{"compound": "CaGaGeH", "space_group": "P3m1", "experiment": "volume 17.90 Å³/atom (diffraction)", "method": "PET-OMAD-S (machine-learned potential)", "mean atomic volume [Å3/atom]": 16.9}
{"compound": "NaLaO2", "space_group": "R-3m", "method": "DFT (PBEsol)", "mean atomic volume [Å3/atom]": 15.9}
{"compound": "face-centered cubic Rh", "system": "under 15 GPa pressure", "experiment": "Rh (Fm-3m) at ambient pressure: volume 13.75 Å³/atom (diffraction)", "method": "PET-OMAD-S (machine-learned potential)", "mean atomic volume [Å3/atom]": 12.9}
{"compound": "NaNSiO", "space_group": "R3m", "method": "DFT-LDA", "mean atomic volume [Å3/atom]": 14.8}
{"compound": "Y2MgB6", "space_group": "R-3m", "method": "DFT (PBE)", "mean atomic volume [Å3/atom]": 11.4}
{"compound": "zinc-blende GaAs", "space_group": "F-43m", "experiment": "volume 22.59 Å³/atom (diffraction)", "method": "r2SCAN+rVV10", "mean atomic volume [Å3/atom]": 22.5}
{"compound": "galena (PbS)", "space_group": "Fm-3m", "system": "+3.6% biaxial strain in the (001) plane", "experiment": "unstrained PbS (Fm-3m): volume 25.91 Å³/atom (150 K, diffraction)", "method": "DFT-LDA", "mean atomic volume [Å3/atom]": 26.1}
{"compound": "ScAl2N3", "space_group": "P3m1", "method": "DFT (PBE)", "mean atomic volume [Å3/atom]": 12.0}
{"compound": "hcp Sc", "space_group": "P63/mmc", "experiment": "volume 25.00 Å³/atom (diffraction)", "method": "DFT (r2SCAN)", "mean atomic volume [Å3/atom]": 25.0}
{"compound": "GaBP2", "space_group": "P3m1", "method": "DFT (r2SCAN)", "mean atomic volume [Å3/atom]": 16.0}
{"compound": "beta-SrBr2", "experiment": "SrBr2 (P4/n): volume 32.08 Å³/atom (diffraction)", "method": "DFT (PBEsol)", "mean atomic volume [Å3/atom]": 32.6}
{"compound": "L12 TaCo3", "space_group": "Pm-3m", "experiment": "volume 12.36 Å³/atom (diffraction)", "method": "DFT (PBEsol)", "mean atomic volume [Å3/atom]": 11.5}
{"compound": "Ga2AlAs3", "space_group": "I-4m2", "system": "uniaxial [100] strain of +0.75%", "method": "PET-MAD-S 1.6 (machine-learned potential)", "mean atomic volume [Å3/atom]": 23.0}
{"compound": "Na4Mg3ZnAs4", "space_group": "I-42m", "method": "PET-OMAD-S (machine-learned potential)", "mean atomic volume [Å3/atom]": 22.1}
{"compound": "MgZnO2", "space_group": "P4/mmm", "system": "biaxial ε_∥ = +1.2%, (001) plane", "method": "PET-OMat-S (machine-learned potential)", "mean atomic volume [Å3/atom]": 10.1}
{"compound": "rutile IrO2", "system": "biaxial ε_∥ = -0.75%, (100) plane", "experiment": "unstrained IrO2 (P42/mnm): volume 10.68 Å³/atom (diffraction)", "method": "DFT (r2SCAN)", "mean atomic volume [Å3/atom]": 10.6}
{"compound": "B2 NiAl", "experiment": "volume 11.96 Å³/atom (diffraction)", "method": "LAK", "mean atomic volume [Å3/atom]": 12.1}
{"compound": "AlB3N4", "space_group": "P-43m", "method": "DFT (PBEsol)", "mean atomic volume [Å3/atom]": 7.0}
{"compound": "alpha-alane (AlH3)", "experiment": "AlH3 (Pnnm): volume 9.52 Å³/atom (293 K, diffraction)", "method": "DFT (PBEsol)", "mean atomic volume [Å3/atom]": 8.0}
{"compound": "hexagonal La2O2S", "space_group": "P-3m1", "system": "+1.6% biaxial strain in the (0001) plane", "experiment": "unstrained La2O2S (P-3m1): volume 19.70 Å³/atom (diffraction)", "method": "PBE+D3(BJ)", "mean atomic volume [Å3/atom]": 20.0}
{"compound": "hexagonal diamond Si", "space_group": "P63/mmc", "system": "+1% uniaxial strain along [11-20]", "experiment": "unstrained Si (Fd-3m): volume 20.02 Å³/atom (298 K, diffraction)", "method": "modified Tersoff (force field)", "mean atomic volume [Å3/atom]": 20.2}
{"compound": "stishovite (SiO2)", "space_group": "P42/mnm", "system": "uniaxial [110] strain of +1%", "experiment": "unstrained SiO2 (P42/mnm): volume 7.75 Å³/atom (diffraction)", "method": "DFT (PBEsol)", "mean atomic volume [Å3/atom]": 7.9}
{"compound": "Li", "space_group": "Fm-3m", "experiment": "volume 21.35 Å³/atom (diffraction)", "method": "MEAM (force field)", "mean atomic volume [Å3/atom]": 21.3}
{"compound": "Ti", "space_group": "Fm-3m", "experiment": "Ti (P63/mmc): volume 17.64 Å³/atom (diffraction)", "method": "PET-OMAD-S (machine-learned potential)", "mean atomic volume [Å3/atom]": 16.7}
{"compound": "Hf2CN", "space_group": "P-6m2", "method": "SevenNet-l3i5 (machine-learned potential)", "mean atomic volume [Å3/atom]": 12.3}
{"compound": "CoRuAl2", "space_group": "P4/mmm", "system": "2/2 superlattice", "method": "DFT (PBEsol)", "mean atomic volume [Å3/atom]": 12.3}
{"compound": "MgHgS2", "space_group": "P-4m2", "system": "uniaxial [001] strain of -1%", "method": "MS2", "mean atomic volume [Å3/atom]": 24.2}
{"compound": "hcp Ru", "space_group": "P63/mmc", "system": "at 4.5 GPa", "experiment": "Ru (P63/mmc) at ambient pressure: volume 13.55 Å³/atom (diffraction)", "method": "SCAN", "mean atomic volume [Å3/atom]": 13.2}
{"compound": "ZrHfC", "space_group": "R3m", "method": "SevenNet-l3i5 (machine-learned potential)", "mean atomic volume [Å3/atom]": 17.5}
{"compound": "ScInN2", "space_group": "R-3m", "method": "DFT (r2SCAN)", "mean atomic volume [Å3/atom]": 12.1}
{"compound": "Pt2CuAg", "space_group": "P4/mmm", "method": "DFT (r2SCAN)", "mean atomic volume [Å3/atom]": 15.0}
{"compound": "CsKH2", "space_group": "P4/mmm", "method": "DFT (PBEsol)", "mean atomic volume [Å3/atom]": 27.2}